DFT results

Calculations on Rh4AlZn3 (Im-3m) with DFT (PBEsol) yield an atomic volume of 13.1 Å^3/atom. With DFT (PBEsol), we obtain for B6O (R-3m) (-2% biaxial strain in the (0001) plane) an E_strain of 13.71 meV per atom and an average in-plane normal stress (+ tensile, − compressive) of -15.26 GPa. With DFT-LDA, we obtain for LiC (Immm) (at 4 GPa) a theoretical bandgap of 2.90 eV. Calculations on LaCu2 (P6/mmm) with r2SCAN+SOC yield an atomic volume of 20.6 Å^3/atom. As measured, LaCu2 (P6/mmm) has a volume of 20.76 Å³/atom (diffraction).